Sc4C2As [#166] by DFT (r2SCAN) -> bulk modulus B0 87 GPa
La2Al2Sn intermetallic [#127] by DFT (r2SCAN) -> total magnetic moment per atom 0.00 Bohr magnetons per atom
In3SbTe2 [#71] by r2SCAN+rVV10 -> elongation of the equilibrium morphology 1.01, equilibrium morphology flatness 1.031, area-weighted mean surface energy from the Wulff construction 0.46 J m⁻², ΔEf (5 nm particle) -0.205 eV per atom, sphericity Ψ of the equilibrium particle shape 0.89
scandium selenide Sc10Se19 [#86] by r2SCAN+rVV10 -> mass density 5.47 g/cm^3, energy above the convex hull of competing phases 128 meV/atom, cohesive energy 4.80 eV per atom
AgCd2GaO4 [I-42m] by DFT (r2SCAN) -> mass density 6.53 g/cm^3, energy above the convex hull of competing phases 80 meV/atom, cohesive energy 3.66 eV per atom
beta-As2Te3 by HSE06 with spin-orbit coupling -> HSE06 direct–fundamental gap difference including SOC 0.03 eV, HSE06 band gap reduction due to spin-orbit coupling 0.12 eV
RhCu3 [I4/mmm], (101) surface by DFT (r2SCAN) -> E_surf 1.99 J m⁻²
Co4ZnGa11 intermetallic [#10], (111) surface by RPBE -> RPBE molecular adsorption energy of H2 -0.48 eV
La2Co intermetallic [#12] by DFT (r2SCAN) -> mass density 6.52 g/cm^3, energy above the convex hull of competing phases 59 meV/atom, cohesive energy 4.20 eV per atom, electronic DOS g(EF) 0.65 per eV per atom
Ag3TaSe4 [P-43m] by a fit to the RPA's screening (on r2SCAN's bands) -> range-separation parameter 1.18 Å⁻¹
calcium silver tin selenide Ca7Ag16SnSe16 [#164] by r2SCANh -> formation energy from the elements -0.94 eV per atom
barium strontium tin oxide Ba4SrSn11O16 [#6] by r2SCANh -> V/N 19.6 Å3/atom
CuCdAlTe3 [C2221] by DD-r2SCANH with spin-orbit coupling -> theoretical band gap Eg 1.87 eV
raspite (PbWO4) by r2SCAN+rVV10 -> theoretical band gap Eg 3.10 eV; vs lab value: optical gap = 3.75 eV (6 K, exciton band from reflectance with Kramers-Kronig analysis)
strontium vanadium oxide SrV2O6 [#12] by DFT (r2SCAN) -> formation energy from the elements -2.80 eV per atom
Hf2N2S [#71] by DFT (r2SCAN) -> modulus of elasticity in shear 72 GPa, Young modulus 184 GPa